Simulation summary

When NbNiCuIn in F-43m is calculated with HSE06, the calculated band gap is 0.00 eV.
When Sc6Sn2SiTe3 in C2/m (pressurized to 1 GPa) is calculated with HSEsol+SOC, the calculated band gap is 0.00 eV.
We ran r2SCAN on HgGaAlS3Se in P1 (under biaxial strain of -3% in the (010) plane) and found that its calculated band gap is 1.93 eV.
We ran HSE06 on KCaI2Br in P1 (under biaxial strain of +3% in the (001) plane) and found that its calculated band gap is 4.89 eV.
We ran mTASK on Ag2HgGeS2Te2 in C2 and found that its calculated band gap is 0.69 eV.
We ran r2SCAN on ordered K0.5Rb0.5BrF in I4mm and found that its calculated band gap is 2.42 eV.
When B4N2AsP in Pm (pressurized to 3 GPa) is calculated with r2SCAN, the calculated band gap is 0.00 eV.
We ran HSE12 on FeRuSi2 in P4/mmm and found that its calculated band gap is 0.00 eV.
When chalcopyrite zinc tin arsenide in I-42d ((001) biaxial strain, ε∥ = +1%, ε⊥ = 0) is calculated with optPBE-vdW, the calculated band gap is 0.00 eV. When unstrained ZnSnAs2 (I-42d) is measured, the band gap is 0.75 eV.
We ran vdW-DF3-opt2 on CuAl2-type Zr2Ni and found that its calculated band gap is 0.00 eV. As measured, Zr2Ni (I4/mcm) has a band gap of 0 eV (a metal, no gap).
When B2 RuAl in Pm-3m (+1% biaxial strain in the (110) plane) is calculated with vdW-DF-cx, the calculated band gap is 0.00 eV. In the lab, unstrained RuAl (Pm-3m) shows a band gap of 0 eV (metallic, no gap).
We ran HSE06 on V4ZnC2P in P-6m2 and found that its calculated band gap is 0.00 eV.
When ordered AuBr0.5I0.5 in P-421m (+1% strain along [110], no Poisson relaxation) is calculated with HSE06+D3(BJ), the calculated band gap is 2.71 eV.
When Li2CdPbO4 in I-42m is calculated with GW (G0W0 from HSE06), the calculated band gap is 2.69 eV.
When ordered CdS0.2Te0.8 in R3m is calculated with r2SCAN, the calculated band gap is 0.73 eV.
We ran HSE06 on LuZnAsO in P4/nmm and found that its calculated band gap is 1.73 eV.
When Cs3AgTe in P63/m (uniaxial strain ε = -1.5% along [0001]) is calculated with r2SCAN+rVV10, the calculated band gap is 0.00 eV.
When Al7NP6 in I-4m2 (cell parameters taken from Ga7NP6) is calculated with DD-r2SCANH, the calculated band gap is 2.48 eV.
When cubic perovskite lithium tantalate is calculated with optPBE-vdW, the calculated band gap is 2.36 eV. In experiments on LiTaO3 (near-stoichiometric ferroelectric LiTaO3, R3c), the optical gap is 4.7 eV (UV-visible-NIR absorption).
When SrPdCuGe2 in I-4m2 (at 16 GPa) is calculated with LDA, the calculated band gap is 0.00 eV.
When PtPbPO6 in P312 (on the lattice of PtPbAsO6) is calculated with HSE06, the calculated band gap is 0.00 eV.
When SnZnSe2 in P63mc is calculated with HSE06, the calculated band gap is 0.72 eV.
We ran PBEsol on Zr6C2B in P-31m and found that its calculated band gap is 0.00 eV.
When BaAlGaSe4 in Ama2 (uniaxial strain ε = +3% along [001]) is calculated with PBEsol+D3(BJ), the calculated band gap is 2.33 eV.